Simulation summary

Q: What does HSE06 hybrid DFT give for monoclinic HgMnCl2 (C2/m, #12) (+1.6% equibiaxial strain in (010)) (remark: doubtful: it relaxed to a cell whose proportions differ from the given one's by over 8%)?
A: The net magnetization is 0.0 Bohr magnetons per atom.

Task: estimate the HSE06 hybrid DFT result for rhombohedral NaRb4H5 (R-3m, #166).
Answer: computed bandgap energy 3.9 eV

Task: estimate the HSE06 hybrid DFT result for rhombohedral GaAu2Ba (R-3m, #166).
Answer: mean density of states in a window of roughly ±0.2 eV centred on EF 0.375 states/eV per atom, mean carrier speed at the Fermi energy 8.248 10⁵ m/s, VRH shear modulus G 19.41 GPa, E_VRH 51.93 GPa, elastic constant C11 94.43 GPa and elastic constant C12 48.20 GPa

Q: What does HSE06 hybrid DFT give for rhombohedral GaPd2La (R-3m, #166)?
A: The lowest Γ-point phonon frequency excluding acoustic modes (imaginary reported as negative) is 85.05 cm^-1.

Q: What does PBEsol+DMFT give for SrMo2Si2C (P4/mmm) (+3.6% shear strain between [100] and [001])?
A: The largest long-lived d-shell local moment in the paramagnetic state is 0.184 Bohr magnetons, the largest instantaneous d-shell magnetic moment is 1.725 Bohr magnetons and the QP mass enhancement is 1.150.

Q: What does HISS give for orthorhombic Ta4SiCN2 (Pmm2, #25)?
A: The computed bandgap energy is 0.0 eV.

Task: estimate the r2SCAN+D3(BJ) result for monoclinic InScRbCsO4 (P2/m, #10) (lattice fixed to that of CsRbTlInO4).
Answer: static εr 43

Q: What does HSE06 hybrid DFT give for purple plague (AuAl2) (Fm-3m) (-1.5% biaxial strain in the (111) plane, other dimensions held)?
A: The lowest Γ-point phonon frequency excluding acoustic modes (imaginary reported as negative) is 241.5 cm^-1.

Task: estimate the HSE06 hybrid DFT result for monoclinic Zn2CdMgSe2S2 (C2, #5) (-0.75% equibiaxial strain in (001)).
Answer: volume 23 Å^3/atom

Q: What does r2SCAN+D3(BJ)-ATM+SOC give for Nb4CN2 (I-4m2)?
A: The mean density of states in a window of roughly ±0.2 eV centred on EF is 0.449 states/eV per atom.

Q: What does r2SCAN meta-GGA give for tetragonal Ir3Zr2Mg (P4/mmm, #123)?
A: The formation energy per atom is -0.8 eV/atom.

Q: What does r2SCAN meta-GGA give for monoclinic Sc4PAsSb2 (P2/m, #10)?
A: The volume is 22 Å^3/atom.

Task: estimate the HSE06 hybrid DFT result for trigonal PbAgRbF6 (P312, #149).
Answer: B0 19 GPa

Q: What does SevenNet-l3i5 (machine-learned potential) give for tetragonal Al4InAuY (P4/mmm, #123)?
A: The elastic constant C44 is 17.62 GPa, the Poisson's ratio (Voigt–Reuss–Hill average) is 0.373, the longitudinal sound velocity vl (polycrystalline) is 4.237 km/s, the vt (polycrystal) is 1.904 km/s and the ΘD (elastic) is 234.9 K.

Q: What does optB88-vdW give for trigonal MoHfS3Te (P3m1, #156) (pressure: 4 GPa)?
A: The volume is 20 Å^3/atom.

Task: estimate the PET-OMat-S (machine-learned potential) result for ScNbFe4 (F-43m).
Answer: volume 14 Å^3/atom

Task: estimate the HSE06 hybrid DFT result for pyrite-type GeN2 (+0.5% equibiaxial strain in (001)).
Answer: computed bandgap energy 3.7 eV

Task: estimate the rVV10 result for WHf3O8 (P-6m2).
Answer: volume 13 Å^3/atom

Task: estimate the SG4 result for rhombohedral CuCo3Ta2 (R-3m, #166).
Answer: mean density of states in a window of roughly ±0.2 eV centred on EF 1.047 states/eV per atom

Task: estimate the r2SCAN meta-GGA result for Cd4SSe3 (P-4m2).
Answer: computed direct gap Eg,dir 1.124 eV

Task: estimate the BLYP result for B1 AlP.
Answer: volume 18 Å^3/atom

Task: estimate the PET-MAD-S 1.6 (machine-learned potential) result for Mg3ZnS4 (R-3m).
Answer: lowest Γ-point phonon frequency excluding acoustic modes (imaginary reported as negative) 82.58 cm^-1

Q: What does HSE06 hybrid DFT give for Cu3Ir4Si2 (P-3m1)?
A: The formation energy per atom is -0.3 eV/atom.

Task: estimate the r2SCAN+rVV10 result for trigonal MnPbCs2Br6 (P-3m1, #164) (remark: doubtful).
Answer: hole effective mass (harmonic mean over directions) 1.680 m_e

Q: What does HSE06 hybrid DFT give for orthorhombic AlGaNAs (P2221, #17) (under biaxial strain of +2% in the (010) plane, other dimensions fixed)?
A: The computed bandgap energy is 0.0 eV.

Task: estimate the r2SCAN meta-GGA result for tetragonal Mg4Na2Cs2AsP3 (I4mm, #107).
Answer: conduction-band effective mass 0.22 m_e

Task: estimate the DFT (PBEsol) result for tetragonal K3CsS2 (P-4m2, #115).
Answer: lowest Γ-point phonon frequency excluding acoustic modes (imaginary reported as negative) 56.61 cm^-1, ⟨ε∞⟩ 3.322, zero-frequency electronic refractive index (directional average) 1.823 and refractive index difference ne − no 0.004

Q: What does MGGAC give for rhombohedral Ga5In2Sb7 (R3m, #160)?
A: The conduction-band effective mass is 0.15 m_e.

Task: estimate the MACE-MPA-0 (machine-learned potential) result for trigonal La3C2 (P-3m1, #164) (remark: without LO-TO splitting).
Answer: maximum zone-center phonon frequency (no LO-TO splitting) 394 cm^-1

Q: What does revTPSS give for TiHfCr4 (F-43m)?
A: The mean density of states in a window of roughly ±0.2 eV centred on EF is 0.568 states/eV per atom.

Q: What does optB88-vdW give for cubic AuLi2Ge (F-43m, #216)?
A: The volume is 15 Å^3/atom.
As measured, it has a volume of 14.68 Å³/atom (diffraction).

Q: What does DFT (PBEsol) give for Cu7Co (Fm-3m) (remark: not the ground state)?
A: The net magnetization is 0.1 Bohr magnetons per atom.